First-principles data

MACE-MPA-0 (machine-learned potential) run on Ir4NiCu5 (P3m1) finished: elastic stiffness c44 = 62.58 GPa, Poisson's ratio νH in the Hill approximation = 0.327, aggregate compressional wave velocity VP = 4.773 km s⁻¹, polycrystalline transverse sound velocity = 2.421 km s⁻¹, Debye temperature from elastic constants = 342.6 K
Stillinger-Weber (force field) run on HgZn5Se3Te3 (#156) finished: elastic stiffness c44 = 21.31 GPa, Poisson's ratio νH in the Hill approximation = 0.327, aggregate compressional wave velocity VP = 4.066 km s⁻¹, polycrystalline transverse sound velocity = 2.062 km s⁻¹, Debye temperature from elastic constants = 231.3 K
MACE-MPA-0 (machine-learned potential) run on Cs2CuAuCl6 (I4/mmm) finished: elastic stiffness c44 = 3.98 GPa, Poisson's ratio νH in the Hill approximation = 0.290, aggregate compressional wave velocity VP = 2.360 km s⁻¹, polycrystalline transverse sound velocity = 1.282 km s⁻¹, Debye temperature from elastic constants = 136.3 K
PET-OMat-S (machine-learned potential) run on Ir5Ag2 (#139) finished: elastic stiffness c44 = 83.86 GPa, Poisson's ratio νH in the Hill approximation = 0.294, aggregate compressional wave velocity VP = 4.355 km s⁻¹, polycrystalline transverse sound velocity = 2.352 km s⁻¹, Debye temperature from elastic constants = 314.3 K
PET-OMat-S (machine-learned potential) run on Ta4SiC2P (#187) finished: elastic stiffness c44 = 173.2 GPa, Poisson's ratio νH in the Hill approximation = 0.271, aggregate compressional wave velocity VP = 5.529 km s⁻¹, polycrystalline transverse sound velocity = 3.099 km s⁻¹, Debye temperature from elastic constants = 428.8 K
PET-MAD-S 1.6 (machine-learned potential) run on CuAlBr4 (I-4), on the lattice of CuGaBr4 finished: elastic stiffness c44 = 12.20 GPa, Poisson's ratio νH in the Hill approximation = 0.215, aggregate compressional wave velocity VP = 2.355 km s⁻¹, polycrystalline transverse sound velocity = 1.418 km s⁻¹, Debye temperature from elastic constants = 150.6 K
PET-OMAD-S (machine-learned potential) run on AuHgTa6 (#123) finished: elastic stiffness c44 = 87.11 GPa, Poisson's ratio νH in the Hill approximation = 0.354
PET-OMat-S (machine-learned potential) run on CrCuTe2 (#166) finished: elastic stiffness c44 = 6.97 GPa, Poisson's ratio νH in the Hill approximation = 0.354
PET-OMat-S (machine-learned potential) run on Al9NiRu2Ti4 (#99) finished: elastic stiffness c44 = 83.19 GPa, Poisson's ratio νH in the Hill approximation = 0.301, aggregate compressional wave velocity VP = 6.531 km s⁻¹, polycrystalline transverse sound velocity = 3.487 km s⁻¹, Debye temperature from elastic constants = 470.3 K
PET-OMat-S (machine-learned potential) run on Ba3AsClBr2 (#123) finished: elastic stiffness c44 = 10.16 GPa, Poisson's ratio νH in the Hill approximation = 0.246, aggregate compressional wave velocity VP = 3.434 km s⁻¹, polycrystalline transverse sound velocity = 1.993 km s⁻¹, Debye temperature from elastic constants = 190.5 K
PET-MAD-S 1.6 (machine-learned potential) run on BaLi2AsP (#107) finished: elastic stiffness c44 = 45.35 GPa, Poisson's ratio νH in the Hill approximation = 0.146, aggregate compressional wave velocity VP = 4.862 km s⁻¹, polycrystalline transverse sound velocity = 3.129 km s⁻¹, Debye temperature from elastic constants = 371.2 K
Stillinger-Weber (force field) run on 2H-zinc sulfide finished: elastic stiffness c44 = 20.44 GPa, Poisson's ratio νH in the Hill approximation = 0.372, aggregate compressional wave velocity VP = 5.162 km s⁻¹, polycrystalline transverse sound velocity = 2.330 km s⁻¹, Debye temperature from elastic constants = 289.4 K; vs expt.: C44 = 28.6 GPa, Poisson's ratio = 0.31 (single crystal); ZnS (phase not stated): Debye temperature = 315 K (calorimetric, limit T to 0 K); ZnS (sphalerite, F-43m): longitudinal speed of sound = 5.36 km/s, transverse speed of sound = 2.56 km/s (mean value for mineral)
SevenNet-l3i5 (machine-learned potential) run on NbW3Co8 (P-4m2) finished: elastic stiffness c44 = 56.79 GPa, Poisson's ratio νH in the Hill approximation = 0.366, aggregate compressional wave velocity VP = 5.566 km s⁻¹, polycrystalline transverse sound velocity = 2.557 km s⁻¹, Debye temperature from elastic constants = 371.8 K
MACE-MPA-0 (machine-learned potential) run on Cu2Ir2Ru3 (#166) finished: elastic stiffness c44 = 95.35 GPa, Poisson's ratio νH in the Hill approximation = 0.285, aggregate compressional wave velocity VP = 5.441 km s⁻¹, polycrystalline transverse sound velocity = 2.986 km s⁻¹, Debye temperature from elastic constants = 413.9 K
PET-OMat-S (machine-learned potential) run on SnAg5 (#155) finished: elastic stiffness c44 = 21.77 GPa, Poisson's ratio νH in the Hill approximation = 0.373, aggregate compressional wave velocity VP = 3.298 km s⁻¹, polycrystalline transverse sound velocity = 1.486 km s⁻¹, Debye temperature from elastic constants = 187.7 K
EAM (force field) run on FeNi3 (#139) finished: elastic stiffness c44 = 118.8 GPa, Poisson's ratio νH in the Hill approximation = 0.309, aggregate compressional wave velocity VP = 5.393 km s⁻¹, polycrystalline transverse sound velocity = 2.833 km s⁻¹, Debye temperature from elastic constants = 422.9 K; vs expt.: FeNi3 (phase not stated): Debye temperature = 400 K (calorimetric, approximate value, specific heat)
SevenNet-l3i5 (machine-learned potential) run on Zn3Cd2MgTe6 (#156) finished: elastic stiffness c44 = 12.50 GPa, Poisson's ratio νH in the Hill approximation = 0.331, aggregate compressional wave velocity VP = 3.328 km s⁻¹, polycrystalline transverse sound velocity = 1.671 km s⁻¹, Debye temperature from elastic constants = 174.4 K
SevenNet-l3i5+D3(BJ) (machine-learned potential) run on Y2CI2 (#164) finished: elastic stiffness c44 = 9.37 GPa, Poisson's ratio νH in the Hill approximation = 0.294
MACE-MPA-0+D3(BJ) (machine-learned potential) run on AlAgMg2Se4 (#121) finished: elastic stiffness c44 = 22.41 GPa, Poisson's ratio νH in the Hill approximation = 0.365, aggregate compressional wave velocity VP = 4.250 km s⁻¹, polycrystalline transverse sound velocity = 1.957 km s⁻¹, Debye temperature from elastic constants = 224.2 K
HISS run on Re3Si (Fm-3m) finished: elastic stiffness c44 = 83.92 GPa, Poisson's ratio νH in the Hill approximation = 0.398, aggregate compressional wave velocity VP = 5.214 km s⁻¹, polycrystalline transverse sound velocity = 2.149 km s⁻¹, Debye temperature from elastic constants = 302.4 K
MACE-MPA-0 (machine-learned potential) run on AlCuSiTe4 (#82) finished: elastic stiffness c44 = 24.45 GPa, Poisson's ratio νH in the Hill approximation = 0.277, aggregate compressional wave velocity VP = 3.372 km s⁻¹, polycrystalline transverse sound velocity = 1.873 km s⁻¹, Debye temperature from elastic constants = 199.3 K
BEEF-vdW run on HgZrMg (#129) finished: elastic stiffness c44 = 46.41 GPa
SevenNet-0 (machine-learned potential) run on Hg3BeTe4 (#121) finished: elastic stiffness c44 = 14.12 GPa, Poisson's ratio νH in the Hill approximation = 0.365, aggregate compressional wave velocity VP = 2.613 km s⁻¹, polycrystalline transverse sound velocity = 1.204 km s⁻¹, Debye temperature from elastic constants = 126.5 K
PET-MAD-S 1.6 (machine-learned potential) run on NbSbO5 (P4/nmm) finished: elastic stiffness c44 = 42.26 GPa, Poisson's ratio νH in the Hill approximation = 0.306, aggregate compressional wave velocity VP = 5.707 km s⁻¹, polycrystalline transverse sound velocity = 3.018 km s⁻¹, Debye temperature from elastic constants = 415.3 K
PBEsol run on Al4NiRhRu2 (#99) finished: elastic stiffness c44 = 118.4 GPa, Poisson's ratio νH in the Hill approximation = 0.269, aggregate compressional wave velocity VP = 6.788 km s⁻¹, polycrystalline transverse sound velocity = 3.814 km s⁻¹, Debye temperature from elastic constants = 539.6 K
EAM (force field) run on Ni3Pt5 (#166) finished: elastic stiffness c44 = 57.72 GPa, Poisson's ratio νH in the Hill approximation = 0.374, aggregate compressional wave velocity VP = 4.216 km s⁻¹, polycrystalline transverse sound velocity = 1.893 km s⁻¹, Debye temperature from elastic constants = 268.3 K
SevenNet-l3i5 (machine-learned potential) run on Pd3Se2 (#155) finished: elastic stiffness c44 = 13.65 GPa, Poisson's ratio νH in the Hill approximation = 0.401, aggregate compressional wave velocity VP = 3.355 km s⁻¹, polycrystalline transverse sound velocity = 1.367 km s⁻¹, Debye temperature from elastic constants = 170.5 K
PET-OMat-S (machine-learned potential) run on In4B3P6Sb (#160) finished: elastic stiffness c44 = 33.16 GPa, Poisson's ratio νH in the Hill approximation = 0.298, estimated Vickers hardness (empirical correlation) = 5.145 GPa, aggregate compressional wave velocity VP = 5.092 km s⁻¹, polycrystalline transverse sound velocity = 2.733 km s⁻¹, Debye temperature from elastic constants = 330.5 K
MACE-MPA-0 (machine-learned potential) run on Pt7Ru2 (#162) finished: elastic stiffness c44 = 79.00 GPa, Poisson's ratio νH in the Hill approximation = 0.345, aggregate compressional wave velocity VP = 4.597 km s⁻¹, polycrystalline transverse sound velocity = 2.238 km s⁻¹, Debye temperature from elastic constants = 302.2 K
PET-OMat-S (machine-learned potential) run on HfInTe2 (R-3m) finished: elastic stiffness c44 = 2.79 GPa, Poisson's ratio νH in the Hill approximation = 0.332
PBEsol run on Pd8Mo (#139) finished: elastic stiffness c44 = 110.8 GPa, Poisson's ratio νH in the Hill approximation = 0.338, aggregate compressional wave velocity VP = 5.185 km s⁻¹, polycrystalline transverse sound velocity = 2.562 km s⁻¹, Debye temperature from elastic constants = 350.9 K
MACE-MPA-0 (machine-learned potential) run on BeHg3S2Te2 (R3m), on the lattice of BeCd3S2Te2 finished: elastic stiffness c44 = 8.86 GPa, Poisson's ratio νH in the Hill approximation = 0.380, aggregate compressional wave velocity VP = 3.094 km s⁻¹, polycrystalline transverse sound velocity = 1.363 km s⁻¹, Debye temperature from elastic constants = 151.3 K